{"compound": "IrSi", "space_group": "P213, no. 198", "observed": "IrSi (Pnma): density 13.1 g/cm³", "method": "DFT (PBE)", "mass density [g/cm^3]": 13.49, "average nearest-neighbour interatomic distance [Å]": 2.483, "a-axis length [Å]": 4.770, "mean bond length between the Ir site and its 13 nearest neighbours [Å]": 2.748}
{"compound": "AuPb4", "space_group": "Ccce, no. 68", "system": "started as Aea2", "method": "SevenNet-l3i5 (machine-learned potential)", "atomic volume [Å³/atom]": 30}
{"compound": "CuMnO2", "space_group": "P-1", "system": "+2.4% biaxial strain in the (100) plane", "observed": "unstrained CuMnO2 (C2/m): volume 11.38 Å³/atom (diffraction)", "method": "PET-OMat-S (machine-learned potential)", "atomic volume [Å³/atom]": 12}
{"compound": "MnS", "space_group": "P63/mmc, no. 194", "system": "+3.38% shear strain between [1-100] and [0001]", "observed": "unstrained MnS (α, Fm-3m): ordered moment 5 μB (for Mn, low temperature, neutron diffraction)", "method": "WC", "DOS(E_F) [states/eV per atom]": 0.106, "maximum site-projected spin moment [Bohr magnetons]": 3.671, "strain energy per atom [meV/atom]": 2.517, "shear stress σ_s [GPa]": 1.564}
{"compound": "GaAl6PAs6", "space_group": "Imm2, no. 44", "method": "PET-OMAD-S+D3(BJ) (machine-learned potential)", "G_Hill [GPa]": 36.97, "Hill-averaged Young's modulus [GPa]": 95.08, "polycrystalline Poisson's ratio ν (Hill average)": 0.286, "empirical-model Hv [GPa]": 5.583, "polycrystalline longitudinal sound velocity [km/s]": 5.649, "transverse sound velocity v_t of the polycrystalline aggregate [km/s]": 3.094}
{"compound": "HfNF", "space_group": "F-43m, no. 216", "method": "r2SCAN meta-GGA", "polycrystalline Poisson's ratio ν (Hill average)": 0.320, "polycrystalline longitudinal sound velocity [km/s]": 5.894, "transverse sound velocity v_t of the polycrystalline aggregate [km/s]": 3.032, "Debye temperature derived from elastic moduli [K]": 452.2}
{"compound": "Ag2CdGeSe4", "space_group": "I-42m, no. 121", "method": "SevenNet-l3i5+D3(BJ) (machine-learned potential)", "formation enthalpy [eV per atom]": -0.2}
{"compound": "Al4N3F3", "space_group": "C2, no. 5", "system": "-1% biaxial strain in the (001) plane", "method": "DFT (PBEsol)", "hole effective mass (harmonic mean over directions) [m_e]": 1.851}